First-principles data

HSE06 gives N on O's site in amorphous In-Ga-Zn oxide (In:Ga:Zn = 10:1:1) (mean over 3 sites with 4 In around the replaced O) (remark: a learned potential made the glass; not checked against measurements, and a related check on crystals missed) a transition level above valence band (+1/-1) of 1.51 eV. r²SCAN+rVV10 gives single W atom on freestanding monolayer h-BN with a tetravacancy (one N and its three nearest neighbours missing) (at the transition state for passing through) a deformation energy of the sheet of 2.82 eV. rev-vdW-DF2//r²SCAN+rVV10 gives the reaction O-H* + O-AlCl2* → (O)2AlCl* + HCl (later ligand exchange; following O-H* + AlCl3 → O-AlCl2* + HCl; the grafted Al is bonded to one O and one OH of the surface) on hydroxylated (101) surface of α-cristobalite SiO2, 4.9 OH nm⁻², all single silanols (1.63 nm² cell) (remark: not checked against measurements) a reaction energy (to the separated products) of 1.36 eV, a reaction energy (to the separated products, at the best site found) of 1.28 eV, a reaction energy (to the adsorbed products, before desorption) of 1.15 eV and a desorption energy of the gaseous product of 0.21 eV. PBEsol + a Boltzmann size-effect model predicts that CsCl-type AlIr (averaged over orientations, single crystal with fully diffuse surfaces) (remark: not checked against measurements; its bulk resistivity comes from a calculation that missed its lab check) has a thin-film resistivity at 295 K (5 nm thick) of 23.0 μΩ cm, a thin-film resistivity at 295 K (10 nm thick) of 14.7 μΩ cm, a thin-film resistivity at 295 K (20 nm thick) of 9.88 μΩ cm and a thin-film resistivity at 295 K (50 nm thick) of 6.34 μΩ cm. r²SCAN-D4//ωB97X-D3(BJ) gives gas-phase negative ion formation via e⁻ + TiOCl2 → TiCl2 + O⁻ (remark: not checked against measurements) a thermochemical threshold energy at 0 K of 5.36 eV. rev-vdW-DF2 predicts that the reaction CNH2* → CNH* + H* on Mo/N-terminated β-Mo2N(001) (remark: this method missed its lab check) has an activation barrier from the adsorbed reactant of 1.33 eV. r²SCAN on HSE06 geometries predicts that the (O_{i}–Zn_{Si}) defect complex in elemental silicon (charge -1, spin 1/2, about Cs symmetry, nucleus: O with 2 Si at 1.63 Å, part of the defect, 1.63 Å from the atom with the most spin) has a quadrupole coupling eQVzz/h of ¹⁷O of -5.06 MHz and a net spin on the atom (in its Voronoi cell) of 0.043 electrons. r²SCAN+rVV10//rev-vdW-DF2 gives MoO2(C2H4)Cl on Mo(110) (remark: the same calculation in rev-vdW-DF2 missed its lab check) a formation energy (against Mo(s), CH4(g), HCl(g), H2O(g) and H2(g)) of -3.20 eV. transition-state theory on HSE06-D3(BJ)//r²SCAN+rVV10 gives H2O adsorbed on a full inhibitor layer of butylamine (bound by BuNH2 + OH* → C4H10N* + H2O; 4.2 per nm²) on a-HfO2 (6.7 OH/nm²) (1.19 nm² cell, gas at 10 Pa) (remark: r2SCAN+rVV10 missed its lab check on layers' densities and losses; one patch of a glass that a learned potential made) a log10 of the equilibrium fractional coverage by the intact molecule, ignoring reactions (250 °C) of -5.2. ωB97M-V//ωB97X-D3(BJ) gives the capture of a free electron by vapor-phase RuF2(NH2) with dissociation to RuF2⁻ + NH2 (remark: not checked against measurements; a ground state's spin is unsure) a thermochemical threshold energy at 0 K of 0.13 eV. B2GP-PLYP-D3(BJ)//ωB97X-D3(BJ) gives the gas-phase dissociative ionization e⁻ + AlCl2(StBu) → AlCl(StBu)⁺ (rearranged) + Cl + 2 e⁻ (remark: not checked against measurements) a thermochemical threshold energy at 0 K of 11.58 eV. CCSD(T)//PBE0-D3(BJ) gives the gas-phase reaction iPr-dad → CH3CH(CH3)NCHCHN + CH3CHCH3 (iPr-dad: 1,4-diisopropyl-1,4-diazabutadiene) (remark: not checked against measurements) a reaction enthalpy at 298 K of 323.4 kJ/mol. scalar-relativistic ωB97M-V gives an isolated system of one neutral zinc atom and one neutral lead atom (lowest electronic state found, head-on collision, by centre-of-mass energy) (remark: not checked against measurements; lacks spin-orbit coupling, which matters here) a distance of closest approach (at 1 eV) of 2.119 Å, a distance of closest approach (at 3 eV) of 1.940 Å, a distance of closest approach (at 10 eV) of 1.687 Å, a distance of closest approach (at 30 eV) of 1.434 Å and a distance of closest approach (at 100 eV) of 1.161 Å. PBE0-D3(BJ)//ωB97X-D3(BJ) gives gaseous Mo(CO)(NO) (name: carbonyl(nitrosyl)molybdenum) (remark: not checked against measurements; a ground state's spin is unsure) a vertical ionization energy of 7.39 eV and an adiabatic ionization energy of 7.15 eV. RPBE//rev-vdW-DF2 predicts that CO on a C54 TiSi2(131) surface terminated by both Si and Ti atoms (indexed with a < b < c) (remark: the same calculation in rev-vdW-DF2 missed its lab check) has an adsorption energy (negative if bound) of -1.23 eV and a formation energy (against CH4(g), H2O(g) and H2(g)) of 1.49 eV. r²SCAN + transition-state theory with a kT/h prefactor predicts that near-interfacial V_O in an amorphous HfO2/InGaZnO4 bilayer, both layers amorphous (0.0 Å into the amorphous HfO2 from interface 1, total charge +1, reaction: H in the O vacancy → the vacancy + H on a nearby anion) (remark: one path at one site in one model; an end point may not be fully relaxed; may include a change elsewhere in the stack; more than one step, with one saddle converged; not checked against measurements) has a log10 of the zero-point-corrected reverse rate per second (at 125 °C) of -0.4 and a log10 of the zero-point-corrected reverse rate per second (at 400 °C) of 5.2. RPBE ΔSCF on r²SCAN+rVV10 geometries gives a surface Cu atom (bonded to 9 Cu, and to In of the adsorbate; level with the adsorbate-free surface's top heavy atom; one of 3 alike) beside intact adsorbed InMe3 on uncovered (111) face of copper (coverage 1.14 per nm²) (remark: its lab check passed, but had no case like this; at best metastable, as a reacted form is lower) a core-level Cu 2p3/2 binding energy (from the Fermi level, calibrated to one measured line) of 932.64 eV and a core-level Cu 2p3/2 binding-energy shift (relative to the substrate's own line) of -0.17 eV. Measurements on NiSi (Pmmn) find a = 3.027 Å (powder XRD, on the paper's own axes). RPBE predicts that nickel monosilicide (space group Pmmn) (axes a < b < c) has a lattice constant a of 3.045 Å, a lattice constant b of 3.308 Å and a lattice constant c of 4.744 Å. scalar-relativistic Hartree-Fock gives an isolated system of one neutral nitrogen atom and one neutral sulfur atom (lowest electronic state found, head-on collision, by centre-of-mass energy) (remark: not checked against measurements) a distance of closest approach (at 1 eV) of 1.236 Å, a distance of closest approach (at 3 eV) of 1.195 Å, a distance of closest approach (at 10 eV) of 1.082 Å, a distance of closest approach (at 30 eV) of 0.936 Å, a distance of closest approach (at 100 eV) of 0.737 Å and a distance of closest approach (at 300 eV) of 0.508 Å. PBE0-D3(BJ)//ωB97X-D3(BJ) gives the gas-phase dissociative electron attachment e⁻ + 4-FC6H4NH2 → C6H4F⁻ (SMILES Fc1cc[c]cc1) + NH2 (parent molecule: 4-fluoroaniline) (remark: not checked against measurements) a thermochemical threshold energy at 0 K of 3.26 eV. rev-vdW-DF2 gives an ordered monolayer of the phosphonic acid C12H24F3O3P (R-PO(OH)2 → RPO3H* + ½ H2, R = 12,12,12-trifluorododecyl) on clean Ru(0001) single-crystal surface (remark: not checked against measurements; a small difference, which magnifies errors) a reaction energy per added molecule (on going from 3.17 to 3.97 per nm², negative if favourable) of -3.3 eV and a reaction energy per added molecule (on going from 3.97 to 4.54 per nm², negative if favourable) of -3.1 eV. r²SCAN-D4//ωB97X-D3(BJ) gives vapor-phase HfH3(SH) splitting into neutral HfH3 and SH fragments (remark: not checked against measurements) a bond dissociation energy at 0 K of 4.29 eV. LAK on r²SCAN geometries predicts that an In atom (neighbours O at 2.07, 2.07, 2.07, 2.18 and 2.25 Å; nearest metal Ga at 2.96 Å; 6.23 Å from the defect) at an O vacancy holding one H (charge 0; as H on metal; the missing O was bonded to 2 In and 2 Zn; nearest metals Zn at 1.7 Å, Zn at 1.7 Å, In at 2.7 Å, Ga at 3.0 Å and In at 3.2 Å) in a-InGaZnO4 (cooling rate 270 K/ps) (remark: a learned potential made the glass; the structure isn't a minimum in HSE06; it may ionize in a larger cell; this form is never the stable one in HSE06) has a net s spin on the atom (in its PAW sphere) of 0.002 electrons, a net p spin on the atom (in its PAW sphere) of 0.001 electrons and a net d spin on the atom (in its PAW sphere) of 0.001 electrons. r²SCAN gives a Zn atom (neighbours O at 1.87, 1.91, 1.98 and 2.01 Å; nearest metal Zn at 2.77 Å; 3.29 Å from the defect) at interstitial H (charge 0; as H on metal; nearest metals Zn at 1.7 Å, Zn at 1.8 Å, Zn at 2.1 Å, Zn at 3.0 Å and Zn at 3.1 Å) in amorphous indium zinc oxide with an atomic In:Zn ratio of 1:5 (remark: a learned potential made the glass; the structure isn't a minimum in HSE06; the isotropic part lacks core polarization; this form is never the stable one in HSE06) an isotropic ⁶⁷Zn hyperfine coupling of -7.9 MHz, a principal ⁶⁷Zn hyperfine value (smallest in size) of -5.5 MHz, a principal ⁶⁷Zn hyperfine value (middle in size) of -8.1 MHz and a principal ⁶⁷Zn hyperfine value (largest in size) of -10.2 MHz.